[HSEsol+SOC] CaLaPdAu [F-43m], (110) surface, 12.7 Å film: computed bandgap = 0.00 eV
[HSE] Sc3Ru2Ga intermetallic [P4/mmm]: computed bandgap = 0.00 eV
[HSE] indium tin antimonide (InSnSb) [P63mc]: computed bandgap = 0.00 eV
[GW (G0W0@r2SCAN)] rubidium telluride (Rb2Te5) [C2/m], (001) surface plane, 5.1 Å slab: computed bandgap = 2.14 eV
[HISS] lanthanum copper phosphide (LaCu3P2) [C2/m], (100) surface plane, 19.8 Å slab: computed bandgap = 0.00 eV
[r2SCAN+SOC] MgTiIrPt intermetallic [I-4m2], (100) surface plane, 6.2 Å slab: computed bandgap = 0.00 eV
[LDA] Zr12C6As2PSe3 [P-62m]: computed bandgap = 0.00 eV
[GGA-PBEsol] ThNiPb intermetallic [F-43m]: computed bandgap = 0.24 eV
[HSE] CoPd3 intermetallic [P4/mmm], (110) surface plane, 3.8 Å slab: computed bandgap = 0.00 eV
[HSE] AuGa intermetallic, (10-10) film, t ≈ 10 Å, outermost Ga atoms replaced with Pb: computed bandgap = 0.00 eV
[GGA-PBEsol] vanadium tantalum carbide (VTaC2), (100) film, t ≈ 13 Å, outermost V atoms replaced with Cr: computed bandgap = 0.00 eV
[HSE] lithium uranium nitride (LiUN2) [I41/amd] (remark: doubtful): computed bandgap = 1.86 eV
[r2SCAN+SOC] molybdenum aluminum carbide (Mo3Al2C) [P4132], (001) surface plane, 6.8 Å slab: computed bandgap = 0.00 eV; vs experiment: bulk Mo3Al2C (P4132): band gap 0 eV (a metal, no gap)
[mBEEF] Sr2InSn intermetallic [Fm-3m], (110) surface plane, 8.5 Å slab: computed bandgap = 0.00 eV
[r²SCAN] Ba4AsP [P4/mmm], (101) surface, 4.4 Å film: computed bandgap = 0.00 eV
[LDA] MoO2Cl2 [Pmc21], sheet, 2 monolayers: computed bandgap = 2.10 eV
[HSE] AgCuSn intermetallic [I4/mmm]: computed bandgap = 0.00 eV
[HSE] Pd2Au8Ag intermetallic [C2/m], (001) surface plane, 12.3 Å slab: computed bandgap = 0.00 eV
[HSE12s] potassium selenide (K2Se5) [C2/m]: computed bandgap = 1.58 eV
[HSE] RbNbS3 [Cmc21], (110) surface, 12.2 Å film (remark: doubtful: the cells may differ in a second way, such as a distortion that only some of them made, so their differences needn't come from the stated change): computed bandgap = 0.97 eV
[HSE] RbCdBiCl6 [P312]: computed bandgap = 5.02 eV
[MS0] gold oxide (AuO) [I41/a]: computed bandgap = 0.45 eV
[r²SCAN] Ba2Ag intermetallic [P-3m1], (10-10) surface plane, 16.4 Å slab: computed bandgap = 0.00 eV
[mBEEF] ThCd2 intermetallic [P6/mmm], (10-11) surface plane, 8.0 Å slab: computed bandgap = 0.00 eV